DFT results

According to PBE, Ga7Te10 (R32, rhombohedral) has a lattice constant a of 14.71 Å, a lattice constant c of 18.16 Å, a density of 5.163 g/cm³, a mean distance to the nearest neighbour of 2.634 Å, a shortest distance from Te to its first shell of neighbours of 2.588 Å and a longest distance from Te to its first shell of neighbours of 2.713 Å. Measurements on Ga7Te10 (R32) find a = 14.323, c = 17.855 Å (diffraction).

According to WC, LaZnSn (Ima2, orthorhombic) has a density of states within about 0.2 eV of the Fermi level of 0.596 states/eV per atom.

According to rev-vdW-DF2, Mn2AsCl (P4mm, tetragonal) has a largest spin moment on one atom of 3.453 μB.

According to PBEsol, Cs4BaBr6 (R-3c, rhombohedral) (+3.6% [11-20] uniaxial strain) (remark: doubtful) has a hole mass (harmonic mean over directions) of 1.545 m_e.

According to PBE, Fe3Ni3Si2 (Pmmm, orthorhombic) ((100)-plane biaxial strain: +2%) has a volume of 11.2 Å³/atom.

According to PW91, Li2NbBiO6 (R3, rhombohedral) has a mean electron effective mass of 0.66 m_e.

According to WC, S (P3121) has a computed band gap of 1.31 eV. Experiment gives S (native sulfur, Fddd) a band gap of 2.6 eV (approximate).

According to SevenNet-0 (machine-learned potential), Ba2ZrRuO6 (Fm-3m, cubic) ((001)-plane biaxial strain: -3%) has an energy relative to the unstrained cell of 24.81 meV/atom and a mean in-plane stress, positive in tension of -9.906 GPa.